Computed values

When AgPt<sub>2</sub>Ca<sub>3</sub> (P4/mmm) is calculated with r2SCAN, the lightness (L*) is 88, the CIELAB a* is -1, the CIELAB yellow-blue coordinate b* is 12 and the CIE 1976 a,b chroma is 12.

We ran r2SCAN on Au<sub>2</sub>NiMg<sub>4</sub> (R-3m) and found that its reflectivity for light of wavelength 450 nm is 65 %, its reflectivity for light of wavelength 550 nm is 59 %, its reflectivity for light of wavelength 633 nm is 68 % and its reflectivity for light of wavelength 650 nm is 70 %.

When AsSeI (P2<sub>1</sub>/c) is calculated with r²SCAN+rVV10, the incompressibility is 15 GPa.

When YB<sub>3</sub>O<sub>6</sub> (Ibam) is calculated with r2SCAN, the hydrostatic pressure coefficient of the energy gap is 39.9 meV/GPa, the calculated band gap volume deformation potential is -5.96 eV, the calculated a<sub>V</sub> (lowest direct gap) is -6.54 eV and the inverse volume compressibility is 149 GPa.

When Mn<sub>2</sub>Ti<sub>2</sub>C<sub>3</sub> (C2/m) is calculated with r2SCAN, the Ti 3d PDOS at E<sub>F</sub> (states/eV/Ti atom) is 0.11, the Mn 3d PDOS at E<sub>F</sub> (states/eV/Mn atom) is 0.11 and the C 2p PDOS at E<sub>F</sub> (states/eV/C atom) is 0.019.

We ran r2SCAN on Au2ZnAl (P4mm) and found that its hyperbolic window width is 0.00 eV and its average interband ε₂ between 800 and 2500 nm is 28.

When Ir-193 Mossbauer data on Ir<sub>4</sub>HfY<sub>3</sub> (P4/mmm) is calculated with r2SCAN, the mean IS (vs. metallic Ir) is 1.31 mm/s.

When MnGa2AsO8 (Cmmm) is calculated with r²SCAN+U, the magnetization is 0.24 T and the spin polarization ratio at the Fermi level is 57 %.

When Mo<sub>4</sub>Nb<sub>2</sub>Si<sub>5</sub> (Ibam) is calculated with r2SCAN, the Nb 4d orbital occupancy per atom is 4.3, the normalized first moment of the occupied Nb 4d projected density of states about E<sub>F</sub> is -2.76 eV, the Mo 4d orbital occupancy per atom is 5.5, the normalized first moment of the occupied Mo 4d projected density of states about E<sub>F</sub> is -3.06 eV, the Si 3p orbital occupancy per atom is 2.7 and the normalized first moment of the occupied Si 3p projected density of states about E<sub>F</sub> is -4.26 eV.

When SnCaSr (P-62m) is calculated with r²SCAN shifted to the HSE06 gap, the real part of the refractive index at 589 nm with the electric field perpendicular to c is 3.34 and the refractive index for 589 nm light polarised parallel to the c-axis is 3.97.

When CeBa<sub>2</sub>NaF<sub>8</sub> (I-4m2) is calculated with r²SCAN+U, the magnetization is 0.055 T.

We ran r²SCAN+rVV10 on C<sub>9</sub>H<sub>14</sub>ClN<sub>3</sub>O<sub>3</sub> (P2<sub>1</sub>) and found that its average partial charge on carbon by Bader partitioning is 0.61 e, its average partial charge on hydrogen by Bader partitioning is 0.20 e, its average partial charge on oxygen by Bader partitioning is -1.18 e, its average partial charge on nitrogen by Bader partitioning is -1.32 e and its average partial charge on chlorine by Bader partitioning is -0.78 e.

We ran HSE06 on UPdSe<sub>3</sub> (Pnma) and found that its calculated E<sub>g</sub> is 0.52 eV.

When C<sub>22</sub>H<sub>16</sub>CoN<sub>14</sub>S<sub>2</sub> (P-1) is calculated with r²SCAN+rVV10, the magnetization is 0.061 T.

When CeKSiS<sub>4</sub> (P2<sub>1</sub>/m) is calculated with HSE06, the calculated E<sub>g</sub> is 3.29 eV. In the lab, it shows an optical gap of 2.68 eV (powder, diffuse reflectance).

When Al<sub>3</sub>NiLa<sub>3</sub>Si<sub>2</sub> (P-62m) is calculated with r2SCAN, the Al 3p orbital occupancy per atom is 2.1, the normalized first moment of the occupied Al 3p projected density of states about E<sub>F</sub> is -2.99 eV, the Si 3p orbital occupancy per atom is 2.9 and the normalized first moment of the occupied Si 3p projected density of states about E<sub>F</sub> is -2.31 eV.